DFT results

| compound | symmetry | case | method | remark | highest Γ-point phonon frequency [cm^-1] | measured |
|---|---|---|---|---|---|---|
| VSiO4 | I41md | - | MACE-MPA-0 (machine-learned potential) | without LO-TO splitting | 788 | - |
| Al3P2As | No. 156 | uniaxial ε_[0001] = +1%, ε_⊥ = 0 | DFT (PBEsol) | without LO-TO splitting | 427 | - |
| NiAs-type manganese selenide | - | (0001)-plane biaxial strain: +1% | DFT (LDA) | without LO-TO splitting | 196 | - |
| MgSnN2 (magnesium tin nitride) | No. 122 | - | DFT (PBE) | without LO-TO splitting | 613 | - |
| B1 zirconium nitride | - | - | DFT (PBE) | without LO-TO splitting | 476 | - |
| K2NiO2 | No. 139 | (001)-plane biaxial strain: -2% | PET-OMat-S (machine-learned potential) | without LO-TO splitting | 768 | - |
| W2MoSi6 | No. 21 | (001)-plane biaxial strain: +2% | PET-OMat-S (machine-learned potential) | without LO-TO splitting | 416 | - |
| LaNbO4 | P-4m2 | on the lattice of YNbO4 | DFT (r2SCAN) | without LO-TO splitting | 730 | unstrained LaNbO4 (monoclinic fergusonite, C2/c): highest zone-centre phonon 803.4 cm⁻¹ (powder, 300 K, Raman spectroscopy) |
| MoS2 (molybdenum disulfide) | - | ultrathin sheet, strained -0.8% along both in-plane axes | REBO (force field) | without LO-TO splitting | 504 | - |
| antifluorite magnesium plumbide | - | (001)-plane biaxial strain: +1.5% | DFT (r2SCAN) | without LO-TO splitting | 219 | - |
| Mg2AgCd | No. 225 | pressurized to 4 GPa | WC | without LO-TO splitting | 261 | - |
| Ga3AlN2P2 | P3m1 | - | PET-OMat-S (machine-learned potential) | without LO-TO splitting | 574 | - |
| Ba2CoVO6 | No. 25 | - | PET-OMat-S (machine-learned potential) | without LO-TO splitting | 701 | - |
| PtAl2 (platinum dialuminide) | No. 139 | - | DFT (r2SCAN) | without LO-TO splitting | 442 | - |
| tetragonal barium titanate | - | (100)-plane biaxial strain: +3% | rigid-ion Morse (force field) | doubtful; without LO-TO splitting | 649 | unstrained BaTiO3 (P4mm): highest zone-centre phonon 519 cm⁻¹ (polycrystal, Raman) |
| ScBN2 | No. 123 | - | DFT (PBE) | without LO-TO splitting | 698 | - |
| TiS (titanium monosulfide) | No. 187 | -2% [0001] uniaxial strain | PET-OMAD-S (machine-learned potential) | without LO-TO splitting | 401 | - |
| Re3Mn3In2C2 | Pmmm | - | DFT (PBEsol) | not the ground state; without LO-TO splitting | 832 | - |
| TaNbO4 | Cmmm | - | MACE-MPA-0 (machine-learned potential) | without LO-TO splitting | 618 | - |
| CdIn2SiO6 | No. 187 | - | MACE-MPA-0 (machine-learned potential) | without LO-TO splitting | 1007 | - |
| InCu7O4 | C2/m | -1% biaxial strain in the (001) plane | DFT (r2SCAN) | without LO-TO splitting | 661 | - |
| Hg3SnS2Te2 | No. 123 | - | PET-OMat-S (machine-learned potential) | without LO-TO splitting | 150 | - |
| Au4C3 | No. 166 | - | PET-MAD-S 1.6 (machine-learned potential) | doubtful: it relaxed to a cell whose proportions differ from the given one's by over 8%; without LO-TO splitting | 493 | - |
| CdZnNI | R3m | - | PET-OMat-S (machine-learned potential) | without LO-TO splitting | 264 | - |
| AlB2-type VB2 | P6/mmm | -1.6% uniaxial strain along [1-100] | DFT (PBE) | without LO-TO splitting | 961 | - |
| zinc-blende Si0.5Ge0.5 | - | - | DFT (PBEsol) | without LO-TO splitting | 406 | Si0.5Ge0.5 (diamond-type random alloy, Fd-3m): highest zone-centre phonon 490 cm⁻¹ (film, 300 K, Raman scattering) |
| ordered Al0.5Ga0.5N | No. 156 | (11-20)-plane biaxial strain: -1% | PET-MAD-S 1.6 (machine-learned potential) | without LO-TO splitting | 727 | - |
| Si2CGe | P-4m2 | +2% biaxial strain in the (001) plane | GFN1-xTB (tight binding) | without LO-TO splitting | 468 | - |
| purple gold (AuAl2) | - | -1% [111] uniaxial strain | EAM (force field) | without LO-TO splitting | 193 | - |
| ordered Ge0.5Si0.5S2 | No. 82 | - | SevenNet-l3i5 (machine-learned potential) | without LO-TO splitting | 476 | - |
| LaTeCl | No. 129 | -2.4% [110] uniaxial strain | DFT (r2SCAN) | without LO-TO splitting | 257 | - |
| YScN2 | No. 123 | shear strain of +1.8% between the [001] and [110] directions | DFT (PBE) | without LO-TO splitting | 512 | - |